- MnIrSi [Pnma, #62]: r²SCAN ΔEf -0.72 eV per atom
- Bi4O7 [P-1, #2]: HSE06+D3 ΔEf -1.08 eV per atom
- Zn3Ga2Ge3N8 [P-4, #81]: r²SCAN ΔEf -0.40 eV per atom
- Al8Ge [I4/mmm, #139]: r²SCAN ΔEf 0.07 eV per atom
- Ba24Mn7GeO40 [I-4m2, #119]: r2SCAN+U ΔEf -2.66 eV per atom
- ordered Mg0.4Cd0.2Zn0.4S [Cmc21, #36]: HSE ΔEf -1.17 eV per atom
- SrMg9Zn2 [I41/amd, #141]: r²SCAN ΔEf -0.10 eV per atom
- SmFe4Al8 [I4/mmm, #139]: r²SCAN ΔEf -0.37 eV per atom
- Zr5Ti7O24 [Pc, #7]: r2SCAN+rVV10 ΔEf -3.55 eV per atom
- ScNi4Sb2 [P42/mnm, #136]: r²SCAN ΔEf -0.37 eV per atom
- LiW2O6 [Immm]: r²SCAN ΔEf -2.33 eV per atom
- rhombohedral NdOF [R-3m]: vdW-DF3-opt2 ΔEf -3.97 eV per atom [measured: formation enthalpy = -1202 kJ/mol (powder, 298 K, oxide melt drop solution calorimetry)]